Computed values

SrZrO3 (R3m)
functional: DFT (PBEsol)
average volume per atom: 14 Å3/atom
experimental value: SrZrO3 (Pnma): volume 13.79 Å³/atom (diffraction)

LiPtGa₂ (Fm3̄m)
functional: PET-OMAD-S (machine-learned potential)
average volume per atom: 14 Å3/atom
experimental value: volume 13.87 Å³/atom (diffraction)

GeSi₂C₂Sn (P3m1)
functional: PET-OMAD-S (machine-learned potential)
average volume per atom: 15 Å3/atom

L10 NiFe (P4/mmm)
functional: DFT (PBEsol)
average volume per atom: 11 Å3/atom
experimental value: volume 11.49 Å³/atom (diffraction)

CsInCl4 (P42/nmc), -0.75% biaxial strain in the (001) plane
functional: PET-OMat-S (machine-learned potential)
average volume per atom: 41 Å3/atom

In₆Se₇ (P2₁/m)
functional: PET-OMAD-S (machine-learned potential)
average volume per atom: 25 Å3/atom
experimental value: In6Se7 (P21): volume 25.55 Å³/atom (diffraction)

CsKH2F4 (I422), +0.8% biaxial strain in the (001) plane
functional: PET-OMat-S+D3(BJ) (machine-learned potential)
average volume per atom: 17 Å3/atom

CsCl-type YAg
functional: MACE-MPA-0 (machine-learned potential)
average volume per atom: 24 Å3/atom
experimental value: volume 23.70 Å³/atom (diffraction)